First-principles data

Crystal	Symmetry	Case	Theory	Remark	Calculated band gap [eV]	experiment
CrO₃ (chromium oxide)	Ama2, orthorhombic	-	r2SCAN meta-GGA	-	2.39	optical gap = 2.0 eV (crystalline)
Mg₂AsBr	I4̄2d, tetragonal	-	HSE06 hybrid DFT	-	2.23	-
Na9Li4Fe3Zr3Ti5O27	P1	-	HSE06 hybrid DFT	-	3.25	-
Cu2P4S11	C2	-	TASK	-	1.84	-
Cs₂S₂ (cesium sulfide)	Immm, orthorhombic	-	HSE06 hybrid DFT	-	2.70	-
Cs₂SrTe₂ (cesium strontium telluride)	Ibam, orthorhombic	-	HSE06 hybrid DFT	-	2.77	-
CaTi₂O₄ (calcium titanium oxide)	Cmcm, orthorhombic	-	HSE06 hybrid DFT	-	2.02	-
NbV₂O₆ (niobium vanadium oxide)	P1̄, triclinic	-	r²SCAN+U	-	0.29	-
Mg₃SbP	C2/m, monoclinic	-	HSE06+D3	-	1.50	-
RbCaSb (rubidium calcium antimonide)	P4/nmm, tetragonal	-	HSE06 hybrid DFT	-	2.24	-
CsNa3S10	P21/c	-	HSE06 hybrid DFT	-	2.80	-
Y₃Mg₂NbN₆ (yttrium magnesium niobium nitride)	C2/m, monoclinic	-	HSE06 hybrid DFT	-	1.19	-
CmTeI	Pmmn, orthorhombic	-	HSE06 hybrid DFT	-	2.28	-
half-Heusler YAuSn	-	-	HSE06 hybrid DFT	without spin-orbit coupling	0.19	-
Ga-III	-	NSP calculation	r2SCAN meta-GGA	-	0.00	Ga (phase not stated): band gap = 0 eV (a metal, no gap)
MgAlPO	P2, monoclinic	-	r²SCAN+rVV10	-	1.49	-
RbAg(NO₃)F	Pnn2, orthorhombic	-	HSE06 hybrid DFT	-	3.60	-
SrFe₂S₄ (strontium iron sulfide)	I422, tetragonal	-	HSE06 hybrid DFT	-	2.37	-
Fe₂Co₅Ga intermetallic	P4/mmm, tetragonal	-	r2SCAN meta-GGA	-	0.00	-
Cr3Ni3Pd	I4mm	-	r2SCAN meta-GGA	-	0.00	-
SrFeN₂ (strontium iron nitride)	P2₁, monoclinic	-	r²SCANh	-	0.55	-
CaBi2SiO6	P21/m	-	r2SCAN meta-GGA	-	3.41	-
Ba2V3(BF4)F18	R3	-	HSE06 hybrid DFT	-	4.56	-
MgZr₂O₂N₂	F4̄3m, cubic	-	HSE06 hybrid DFT	-	3.42	-
Mg₃Sb₂ (magnesium antimonide)	P4₂/nmc, tetragonal	-	r²SCANh	-	1.90	Mg3Sb2 (α, P-3m1): band gap = 0.82 eV (298 K)
CsAuBr₃ (cesium gold bromide)	C2/m, monoclinic	-	HSE06 hybrid DFT	-	1.74	CsAuBr3 (I4/mmm): band gap = 1.6 eV (optical measurement)
K₈MnGa₄Al₃O₁₆(OH)₄	P1, triclinic	-	HSE06 hybrid DFT	-	1.58	-
CaZnOTe	P63mc	-	HSE06 hybrid DFT	-	2.53	-
NbGe₅ (niobium germanide)	P4/mmm, tetragonal	-	r2SCAN meta-GGA	-	0.00	-
PaSc₃Ir₃PtSb₃Te	R3m, rhombohedral	-	r2SCAN meta-GGA	without spin-orbit coupling	0.11	-
ZrPS₄Cl	P1̄, triclinic	-	HSE06 hybrid DFT	-	2.38	-
MoNSeO₇	P2₁/c, monoclinic	-	r²SCAN+rVV10	-	2.86	-